DFT results

| Compound | Space group | Case | Method | Remark | ω_max(Γ) [cm-1] | experiment |
|---|---|---|---|---|---|---|
| LuAsO4 (lutetium arsenate) | P2/c, No. 13 | constrained to the LuVO4 lattice | GGA-PBEsol | without LO-TO splitting | 795 | unstrained LuAsO4 (I41/amd): highest zone-centre phonon 905 cm⁻¹ (polarised Raman) |
| ZrMoS4 | Pm | - | GFN1-xTB (tight binding) | doubtful: it relaxed to a cell whose proportions differ from the given one's by over 8%; without LO-TO splitting | 339 | - |
| cesium actinium lanthanum selenide (Cs2AcLaSe4) | P2/m, No. 10 | - | r²SCAN | without LO-TO splitting | 151 | - |
| SrThCl6 | R-3 | +0.75% shear strain between [11-20] and [0001] | r²SCAN | without LO-TO splitting | 302 | - |
| Al3GaN2As2 | P3m1, No. 156 | - | PET-OMat-S (machine-learned potential) | without LO-TO splitting | 662 | - |
| RbCsTe | P4/nmm | - | GGA-PBEsol | without LO-TO splitting | 94 | - |
| YCd2AsO6 | R3, No. 146 | - | GGA-PBEsol | without LO-TO splitting | 716 | - |
| K2Li2SeTe | P4mm | +2.4% uniaxial strain along [110], other dimensions held | GGA-PBEsol | without LO-TO splitting | 343 | - |
| B4P3Sb | P3m1, No. 156 | uniaxial [1-100] strain of +0.5% | GFN1-xTB (tight binding) | without LO-TO splitting | 780 | - |
| orthorhombic antimony triselenide | Pnma, No. 62 | (100) in-plane biaxial strain of -3% | DFT-LDA | without LO-TO splitting | 218 | unstrained Sb2Se3 (orthorhombic Pbnm, Pnma): highest zone-centre phonon 213.3 cm⁻¹ (single crystal, Raman spectroscopy) |
| Pb2Mg2SSe3 | P3m1, No. 156 | constrained to the Mg2Hg2SSe3 lattice | PET-OMAD-S (machine-learned potential) | without LO-TO splitting | 395 | - |
| MnP-type PtGe | Pnma | -1.5% biaxial strain in the (100) plane | SevenNet-0 (machine-learned potential) | without LO-TO splitting | 198 | - |
| Zn4CdMgSe2Te4 | C222, No. 21 | [100], [010] shear strain component = +1.2% | GGA-PBEsol | without LO-TO splitting | 287 | - |
| V-Zr-Cr-Ru compound VZrCrRu | P4mm, No. 99 | - | r²SCAN | doubtful; without LO-TO splitting | 278 | - |
| strontium cadmium oxide (SrCd2O3) | Immm, No. 71 | - | r²SCAN+D4 | without LO-TO splitting | 566 | - |
| Mg-Zr-Ta compound MgZrTa | Cmme, No. 67 | - | GGA-PBEsol | without LO-TO splitting | 243 | - |
| Ti-Ir-Co-Al compound TiIrCoAl | F-43m, No. 216 | pressure: 8 GPa | r²SCAN | without LO-TO splitting | 350 | - |
| Sc-Ru-Pd compound Sc2RuPd | P4/mmm, No. 123 | - | HISS | without LO-TO splitting | 342 | - |
| V-Pd compound V5Pd | Cmmm, No. 65 | - | MEAM (force field) | doubtful: it relaxed to a cell whose proportions differ from the given one's by over 8%; without LO-TO splitting | 285 | - |
| KInSi | P-6m2 | - | PET-MAD-S 1.6 (machine-learned potential) | without LO-TO splitting | 326 | - |
| FeRbO6Cl | P312, No. 149 | - | HSE | without LO-TO splitting | 849 | - |
| vanadium tantalum hafnium carbide (VTa4HfC6) | P-3m1, No. 164 | - | GGA-PBEsol | without LO-TO splitting | 705 | - |
| Pt-Au compound PtAu3 | C2/m, No. 12 | (001) in-plane biaxial strain of +2.4% | optB88-vdW | without LO-TO splitting | 163 | - |
| Li2O (lithia) | Fm-3m, No. 225 | uniaxial strain ∥ [001]: +4.5%, transverse dimensions constant | r²SCAN+D4 | without LO-TO splitting | 547 | unstrained Li2O (antifluorite, Fm-3m): highest zone-centre phonon 520 cm⁻¹ (powder, Raman spectroscopy) |